With PBE+D3, we obtain for B2 MgAg (pressurized to 12 GPa) an average volume per atom of 16.0 Å³/atom. As measured, MgAg (Pm-3m) at ambient pressure has a volume of 18.16 Å³/atom (diffraction).
With MACE-MPA-0 (machine-learned potential), we obtain for Ni3Au3Sn2 [Pmm2] an average volume per atom of 16.4 Å³/atom.